Calculated properties

Task: estimate the GLLB-SC result for Zn3SSeTe (P3m1).
Answer: calculated band gap 0.8 eV

Q: What does HSE06@PBE give for Ga2PAs (P3m1) (at 4.5 GPa)?
A: The calculated band gap is 1.8 eV.
In experiments on Ga2PAs (alloy, F-43m) at ambient pressure, the band gap is 2.0 eV (300 K).

Task: estimate the GW (G0W0 from PBEsol) result for Al3InP4 (Amm2) (+2.25% axial strain in the [100] direction).
Answer: calculated band gap 2.2 eV

Task: estimate the GGA-PBE result for SnSi2C3 (Cm) (-0.75% biaxial strain in the (001) plane).
Answer: calculated band gap 0.9 eV

Task: estimate the GGA-PBE result for TiTaW2 (P-3m1) (-1% uniaxial strain along [11-20]).
Answer: calculated band gap 0.0 eV

Task: estimate the HSE result for HfRuTi2O8 (P422) (remark: doubtful: the step to a band edge, which was taken from another method's bands, may not hold here).
Answer: calculated band gap 1.8 eV

Q: What does mBJ give for MgHf2O5 (Cmcm) (under uniaxial strain of +2.25% in the [001] direction, other dimensions fixed)?
A: The calculated band gap is 6.6 eV.

Task: estimate the GGA-PBE result for Zn2SiO4 (Pbam).
Answer: calculated band gap 2.4 eV
In experiments on Zn2SiO4 (willemite, R-3), the band gap is 5.4 eV.